We ran LDA on Bi1 Fr1 Mn1 (#129) and found that its largest atomic spin magnetic moment is 3.807 Bohr magnetons.
We ran r²SCAN on hexagonal U3O8 (initial space group Amm2) and found that its largest atomic spin magnetic moment is 0.593 Bohr magnetons.
When Au1 Cr1 Se4 (#10) (uud state) is calculated with GGA-PBEsol, the largest atomic spin magnetic moment is 2.723 Bohr magnetons, the relative energy (ferromagnetic start = 0) is -32.34 meV per Cr atom, the electronic density of states near the Fermi level (within about 0.4 eV) is 0.222 states/eV per atom and the spin polarization around the Fermi energy is -10.08 %.
We ran HSE on Fe2 Na2 O1 Se2 (#139) (↑↓↑↓ spin order) and found that its largest atomic spin magnetic moment is 3.567 Bohr magnetons. Measurements on Fe2 Na2 O1 Se2 (I4/mmm) find an ordered moment of 3 μB (powder, for Fe, 57Fe Mössbauer hyperfine field extrapolated to 0 K).